{"compound": "double perovskite Sr2AlTaO6", "space_group": "Fm-3m", "system": "+3% biaxial strain in the (110) plane", "method": "GGA-PBEsol", "volume per atom [A^3/atom]": 12.2}
{"compound": "Pb5Se4Te", "space_group": "R-3m, No. 166", "method": "HISS", "volume per atom [A^3/atom]": 30.1}
{"compound": "silver chloride", "space_group": "P63mc, No. 186", "measured": "AgCl (Fm-3m): volume 21.33 Å³/atom (diffraction)", "method": "WC", "volume per atom [A^3/atom]": 25.6}
{"compound": "bismuth oxyselenide", "space_group": "I4/mmm, No. 139", "measured": "volume 18.49 Å³/atom (diffraction)", "method": "GGA-PBEsol", "volume per atom [A^3/atom]": 18.2}